Calculated properties

NO₂Br in Pnma was studied in r²SCAN+rVV10, where its calculated density equals 2.79 g/cm3, its ΔE vs. competing phases equals 79 meV atom⁻¹ and its atomization energy per atom equals 3.09 eV atom⁻¹.
Within r²SCAN+rVV10, Pb₃SI₃Br in P2₁/m is found to have an atomic volume of 34.8 Å³ per atom. Experiment gives it a volume of 34.20 Å³/atom (293 K, diffraction).
Ti₃Ta₂Al₁₅ in I4/mmm was studied in GGA-PBE, where its net spin moment equals 0.00 μB/atom.
Na3Mn2O5 in P-1 was studied in r²SCAN+U, where its calculated density equals 4.02 g/cm3 and its ΔE vs. competing phases equals 31 meV atom⁻¹.
Within GGA-PBEsol, Li14Sr2Ga3 in R32 is found to have a formation energy per atom of -0.13 eV atom⁻¹.
Within GGA-PBE, TlF in Cmcm is found to have a formation energy per atom of -1.70 eV atom⁻¹. Measurements on TlF (Pbcm) find a formation enthalpy of -1.6 eV/atom (298 K).
NaAu₃Tl₂As₂ in R3m was studied in r²SCAN+rVV10, where its shear modulus equals 10 GPa and its Young's modulus (Y) equals 27 GPa.
Na2Mn3F8 in R-3m was studied in GGA-PBE, where its largest atom-resolved magnetic moment equals 4.19 Bohr magnetons, its Js equals 0.00 T and its energy change from FM to the most stable non-FM ordering equals -9 meV per magnetic atom.
LiBeBO₃ in Cc was studied in HSE06 hybrid DFT, where its computed bandgap energy equals 8.58 eV.
Within GGA-PBE, UHfTc2 in Fm-3m is found to have a calculated density of 13.85 g/cm3, an atomization energy per atom of 6.80 eV atom⁻¹ and a DOS at the Fermi level of 2.36 per eV per atom.
Within HSEsol, TlAlSi₂Te₆ in C2 is found to have an atomic volume of 37.2 Å³ per atom.
CrIrSi in Pnma was studied in r2SCAN meta-GGA, where its net spin moment equals 0.00 μB/atom.
Within HSEsol, CsInI4 in I41/a is found to have a computed minimum vertical gap between the valence and conduction bands of 3.26 eV and a calculated density of 4.20 g/cm3.
Within r²SCAN+rVV10, Ta₃WTe₂ in Pmma is found to have a net spin moment of 0.00 μB/atom.
RbRuOF₄ in C2/m was studied in r²SCAN+rVV10, where its net spin moment equals 0.00 μB/atom.
Within r2SCAN meta-GGA, ZnW₃N₆ in P6₃/mmc is found to have a computed bandgap energy of 1.52 eV.
Within r2SCAN meta-GGA, Cu₆NiS₇ in P3m1 is found to have an atomic volume of 16.9 Å³ per atom.
Li₃Rh₅Ir₄ in Imm2 was studied in GGA-PBE, where its atomic volume equals 13.7 Å³ per atom.
Within r²SCAN+rVV10, CsMnI₃ in Pm3̄m is found to have a net spin moment of 0.00 μB/atom.
LaPtAu in Pnma was studied in r²SCAN+rVV10, where its calculated density equals 13.24 g/cm3, its ΔE vs. competing phases equals -5 meV atom⁻¹, its atomization energy per atom equals 5.73 eV atom⁻¹ and its DOS at the Fermi level equals 0.39 per eV per atom.
Within derived from the RPA on formation and cohesion (on PBEsol's orbitals), Li3Sb in Fm-3m is found to have an E_form(RPA) normalised by the number of Li atoms of -0.97 eV.
K₄Mn₃H₂S₆ in C2 was studied in r2SCAN meta-GGA, where its atomic volume equals 22.1 Å³ per atom.
V₂SiO₅ in Fddd was studied in r²SCAN+U, where its atomic volume equals 11.2 Å³ per atom.
Within r²SCAN+U+rVV10, MnSnF4 in Fdd2 is found to have an atomic volume of 14.0 Å³ per atom.